{"compound": "Mg1 Se4 Sn1 Sr1", "space_group": "Fdd2, orthorhombic", "method": "SCAN", "average volume per atom [Å³/atom]": 29, "observed": "volume 28.47 Å³/atom (293 K, diffraction)"}
{"compound": "B10 Ba2 O17", "space_group": "P1̄, triclinic", "method": "LAK", "average volume per atom [Å³/atom]": 11, "observed": "volume 10.64 Å³/atom (296 K, diffraction)"}
{"compound": "half-Heusler ErPdBi", "method": "HSE", "average volume per atom [Å³/atom]": 24}
{"compound": "δ-NbN", "method": "PET-MAD (a learned potential that was trained on r²SCAN), at its own relaxed structure and not DFT's", "average volume per atom [Å³/atom]": 11, "observed": "volume 10.57 Å³/atom (diffraction)"}
{"compound": "beta-MnS", "space_group": "F-43m", "method": "HSE06+D3", "average volume per atom [Å³/atom]": 21, "observed": "volume 21.95 Å³/atom (diffraction)"}
{"compound": "Al2 Fe1 O4", "space_group": "Fd3̄m, cubic", "method": "GGA-PBE", "average volume per atom [Å³/atom]": 10, "observed": "volume 9.69 Å³/atom (diffraction)"}
{"compound": "Al4 Ba1 Se7", "space_group": "Pc, monoclinic", "method": "DFT-LDA", "average volume per atom [Å³/atom]": 25, "observed": "volume 25.32 Å³/atom (93 K, diffraction)"}
{"compound": "B3 Ba5 F1 O9", "space_group": "Pnma, orthorhombic", "method": "SCAN", "average volume per atom [Å³/atom]": 16, "observed": "volume 16.12 Å³/atom (293 K, diffraction)"}
{"compound": "magnesiochromite (MgCr₂O₄)", "method": "rev-vdW-DF2", "average volume per atom [Å³/atom]": 10, "observed": "volume 10.33 Å³/atom (diffraction)"}
{"compound": "chalcopyrite CdSiAs₂", "method": "DFT-LDA", "average volume per atom [Å³/atom]": 23}
{"compound": "α-quartz GeO₂", "space_group": "P3₁21, trigonal", "method": "PET-MAD (a learned potential that was trained on r²SCAN), at its own relaxed structure and not DFT's", "average volume per atom [Å³/atom]": 14, "observed": "volume 13.54 Å³/atom (298 K, diffraction)"}
{"compound": "Bi2 Rb1", "space_group": "Fd3̄m, cubic", "method": "GGA-PBE", "average volume per atom [Å³/atom]": 38}
{"compound": "Nb1 Ni3", "space_group": "Pmmn, orthorhombic", "method": "r²SCAN", "average volume per atom [Å³/atom]": 12, "observed": "volume 12.44 Å³/atom (diffraction)"}
{"compound": "BaMn2P2", "space_group": "I4/mmm", "method": "vdW-DF2", "average volume per atom [Å³/atom]": 22, "observed": "volume 21.29 Å³/atom (diffraction)"}
{"compound": "O2 Se1", "space_group": "P4₂/mbc, tetragonal", "method": "BEEF-vdW", "average volume per atom [Å³/atom]": 17, "observed": "volume 14.58 Å³/atom (139 K, diffraction)"}
{"compound": "pyrite-type NiS₂", "method": "AM05", "average volume per atom [Å³/atom]": 14, "observed": "volume 15.24 Å³/atom (135 K, diffraction)"}
{"compound": "Ce7Ni3", "space_group": "P63mc", "method": "vdW-DF-cx", "remark": "it relaxed far from the starting structure", "average volume per atom [Å³/atom]": 22}
{"compound": "C14 GdRu₂", "method": "GGA-PBEsol", "average volume per atom [Å³/atom]": 17}
{"compound": "monoclinic GaTe", "space_group": "C2/m, monoclinic", "method": "revTPSS", "average volume per atom [Å³/atom]": 32, "observed": "volume 29.94 Å³/atom (diffraction)"}
{"compound": "Li2WO3(TeO3)", "space_group": "P21/c", "method": "PBE0", "average volume per atom [Å³/atom]": 12, "observed": "volume 12.21 Å³/atom (293 K, diffraction)"}
{"compound": "F5 Mo1", "space_group": "C2/m, monoclinic", "method": "optB88-vdW", "average volume per atom [Å³/atom]": 14, "observed": "volume 14.65 Å³/atom (diffraction)"}
{"compound": "defect chalcopyrite HgGa₂S₄", "space_group": "I4̄, tetragonal", "method": "revPBE+D3", "average volume per atom [Å³/atom]": 22, "observed": "volume 22.21 Å³/atom (diffraction)"}
{"compound": "spherocobaltite (CoCO₃)", "method": "PBE0", "average volume per atom [Å³/atom]": 9, "observed": "volume 9.39 Å³/atom (diffraction)"}
{"compound": "Au2HfAl", "space_group": "Fm-3m", "method": "B3LYP", "average volume per atom [Å³/atom]": 19}